Simulation summary

Crystal & Space group & Case & Functional & Theoretical smallest direct gap [eV] & experiment \\
\hline
Hg$_{3}$Cu$_{6}$As$_{4}$S$_{12}$ & R3 & -1.5% uniaxial strain parallel to [0001] & r2SCAN0 & 2.191 & - \\
PtKCsCl$_{3}$Br$_{3}$ & R3m & at the lattice parameters of CsRbPtCl$_{3}$Br$_{3}$ & r²SCAN & 1.905 & - \\
potassium silver chloride (KAgCl$_{2}$) & Cm & - & HSE06@PBE & 3.550 & - \\
PtZrS$_{2}$Se$_{2}$ & - & freestanding sheet & GLLB-SC & 1.591 & - \\
yttrium niobium oxide (YNbO$_{4}$) & I4$_{1}$md & - & GGA-PBE & 2.946 & YNbO4 (C2/c): band gap 4.4 eV (transmittance) \\
K2TeOF4 & Cmcm & at 3 GPa & HSE06@PBE & 6.551 & - \\
ordered AlP$_{0.5}$As$_{0.5}$ & R3m & - & GW (G0W0@PBE) & 2.985 & - \\
WN2 & P63/mmc & - & GGA-PBE & 1.766 & - \\
SnPtS2Se2 & Pm & at 8 GPa & LAK & 0.171 & - \\
cubic BaCl$_{2}$ & Fm$\bar{3}$m & +0.75% uniaxial strain parallel to [001] & HSE06@PBE & 6.863 & - \\
calcium hafnium tin oxide (Ca$_{2}$HfSnO$_{6}$) & Fm$\bar{3}$m & external pressure of 4.5 GPa & HSE06@PBE & 5.625 & - \\
indium gallium aluminum oxide (In$_{2}$GaAlO$_{6}$) & R3 & - & GGA-PBEsol & 2.148 & - \\